Calculated properties

Within r2SCAN, tetragonal copper(II) hexafluorozirconate (CuZrF₆) (I4/m, #87) (remark: doubtful: so small a gap may close between the k-points) is found to have a theoretical band gap of 0.03 eV.

rhombohedral O₁₂Pb₂W₂Y₂Zn (R-3, #148) (+0.5% (0001) biaxial strain) was studied in PBE0, where its theoretical band gap equals 4.49 eV.

Within r2SCAN, monoclinic ordered In₀.₂₅Ga₀.₅Al₀.₂₅As (Pm, #6) (+1.5% [100] uniaxial strain) is found to have a theoretical band gap of 0.53 eV.

Within HSE06+D3(BJ), triclinic C₁₆H₄Cl₄P₄ (P-1, #2) is found to have a theoretical band gap of 1.79 eV.

Within SOGGA, orthorhombic CuFeNb₃ (Fmmm, #69) (at the lattice parameters of Zr₃FeCu) is found to have a theoretical band gap of 0.00 eV.

Within PBEsol, orthorhombic ordered In₀.₇₅Al₀.₂₅P₀.₅Sb₀.₅ (Amm2, #38) ([100] axis strained by +2%, remaining dimensions unchanged) is found to have a theoretical band gap of 0.00 eV.

Within GW (G0W0@r²SCAN), monoclinic BiPSe₃ (P2₁/m, #11) is found to have a theoretical band gap of 0.59 eV.

Within HSE06, tetragonal La₃RhTe₂ (I4/mmm, #139) (at the lattice parameters of La₃RhSe₂) is found to have a theoretical band gap of 0.00 eV.

Experiment gives MoP2 (orthorhombic Cmc21) a band gap of 0 eV (metallic, no gap). MoP2 (P6/mmm) was studied in N12-SX, where its theoretical band gap equals 0.00 eV.

orthorhombic GaPb₃Pd₂ (Fmm2, #42) was studied in HSEsol, where its theoretical band gap equals 0.00 eV.

Within LMBJ, Pb2ZrTiN4 (P4mm) (on the lattice of Ba2ZrTiN4) is found to have a theoretical band gap of 0.95 eV.

Within r2SCAN, hexagonal Cu₆InPt (P-6m2, #187) (under 5 GPa pressure) is found to have a theoretical band gap of 0.00 eV.